At the r2SCAN meta-GGA level, half-Heusler HfIrSb in F-43m shows a mass density of 13.13 g/cm3, a decomposition energy (negative if stable) of -277 meV/atom and an E_coh of 6.40 eV/atom.
According to r2SCAN meta-GGA, YbTi₈O₆ (105) in C2/m has a vacuum work function of 3.44 eV.
According to r2SCAN meta-GGA, Ba₃Ru₂O₆(O₂)₃ (001) in C2/m has a γ_surf of 0.59 J/m2.
According to r2SCAN meta-GGA, Ag₂Ru₂O₇ in Imma (remark: the magnetic order is undecided) has a largest atomic magnetic moment of 0.96 μB, a saturation magnetic polarisation J_s of 0.11 T and a magnitude of the spin polarisation P at the Fermi energy of 13 %.
According to r2SCAN meta-GGA, the (01-12) surface of C49O in R3m (remark: may be polar) has a γ_surf of 3.67 J/m2.
According to r²SCAN+rVV10, BiSb₃S₆ in P2₁/m has a calculated E_g of 1.13 eV.
At the r2SCAN meta-GGA level, Mg₆B₁₄O₂₅(PO₄)Cl in F23 shows a volume of 9.0 Å3/atom.
At the rev-vdW-DF2 level, orthorhombic PdS₂ shows a formation energy from the elements of -0.32 eV/atom. Experiment gives PdS2 (Pbca) a formation enthalpy of -0.2702 eV/atom (298 K, experimental value quoted from the compilation of Kubaschewski et al.).
According to r2SCAN meta-GGA, HgBeS₂ in I4̄2d has a shear modulus of 35 GPa and a Young's modulus (Y) of 91 GPa.
According to HSE06 hybrid DFT, KTaN₂ in Pna2₁ has a calculated direct band gap of 3.59 eV. As measured, KTaN2 (Pbca) has a band gap of 2.5 eV (powder, diffuse reflectance).
At the r2SCAN meta-GGA level, Li₂HfZrCo₂Si₂ (101) in P4̄m2 (no spin) (remark: may be polar) shows a γ_surf of 1.73 J/m2.
At the r2SCAN meta-GGA level, AlSi₂C₂N (100) in Pmn2₁ shows a γ_surf of 2.94 J/m2.